DFT results

cubic Cu1 La1 Mg1 Zn1 in F-43m, cubic, neutral vacant magnesium site (Vac_Mg), 32-atom cell by HSE06 => DOS within ~0.4 eV of E_F 0.418 states/eV per atom
MnCoFe4Pt2Pd2Ni2 in Pm by r2SCAN => DOS within ~0.4 eV of E_F 0.705 states/eV per atom, spin polarization near E_F -56.33 %, highest spin magnetic moment among all atomic sites 3.673 μB
L12 Fe3Ge by MVS => DOS within ~0.4 eV of E_F 0.454 states/eV per atom, spin polarization near E_F -14.83 %, highest spin magnetic moment among all atomic sites 2.696 μB [experiment: ordered moment 2.2 μB (for Fe, magnetization and Mossbauer spectroscopy)]
Ca3Ti5SbO12 in Cm, middle pair by HSE06 => DOS within ~0.4 eV of E_F 0.155 states/eV per atom
Ba3Pt7B2 in C2/m by HSE06 => DOS within ~0.4 eV of E_F 0.212 states/eV per atom
V3Ni2 in Fmmm by PBEsol => DOS within ~0.4 eV of E_F 0.948 states/eV per atom
Ba3GaO5 in I4/mcm, N substituting for O (14-fold site), 1 in 20 by r2SCAN => DOS within ~0.4 eV of E_F 0.942 states/eV per atom
trigonal In9 Zr2 in P-3m1, trigonal by HSE03 => DOS within ~0.4 eV of E_F 0.393 states/eV per atom
rhombohedral C7 Nb3 Ta4 in R-3m, rhombohedral by PBEsol => DOS within ~0.4 eV of E_F 0.335 states/eV per atom, G_VRH 224.6 GPa, isotropic Young's modulus in the Voigt–Reuss–Hill (VRH) scheme 550.2 GPa, second-order elastic constant C11 617.1 GPa, second-order elastic constant C12 170.7 GPa, second-order elastic constant C13 213.9 GPa
tetragonal Co2 Cu2 Mo3 Ni8 W1 in I4/mmm, tetragonal by PBEsol => DOS within ~0.4 eV of E_F 1.474 states/eV per atom, spin polarization near E_F 13.58 %, highest spin magnetic moment among all atomic sites 0.847 μB, mixing energy relative to W2CoNi4Cu and Mo2CoNi4Cu in the P4/mmm structure 2.862 meV per atom
hexagonal Cu3 Ti1 in P63/mmc, hexagonal by PBEsol => DOS within ~0.4 eV of E_F 0.928 states/eV per atom
hexagonal Co6 Mg1 P4 in P-6m2, hexagonal, tellurium at the phosphorus position (Te_P) (9-fold site), 1 in 12 by r2SCAN-L => DOS within ~0.4 eV of E_F 0.629 states/eV per atom
hexagonal Mo2 Nb1 Te8 W1 in P-6m2, hexagonal, selenium at the tellurium position (Se_Te) (site 1 of 4), 1 in 32 by r2SCAN (remark: doubtful: the cells may differ in a second way, such as a distortion that only some of them made, so their differences needn't come from the stated change) => DOS within ~0.4 eV of E_F 0.300 states/eV per atom
CdI2-type HfTe2, potassium at the hafnium position (K_Hf), 1 in 9 by rVV10 => DOS within ~0.4 eV of E_F 0.392 states/eV per atom
monoclinic Ca2 In1 Pd2 in C2/c, monoclinic by BEEF-vdW => DOS within ~0.4 eV of E_F 0.463 states/eV per atom
tetragonal Mo2 Ta1 W3 in P4/mmm, tetragonal, bismuth at the tungsten position (Bi_W) (next to 4 Mo and 4 W), 1 in 12 by PBEsol => DOS within ~0.4 eV of E_F 0.567 states/eV per atom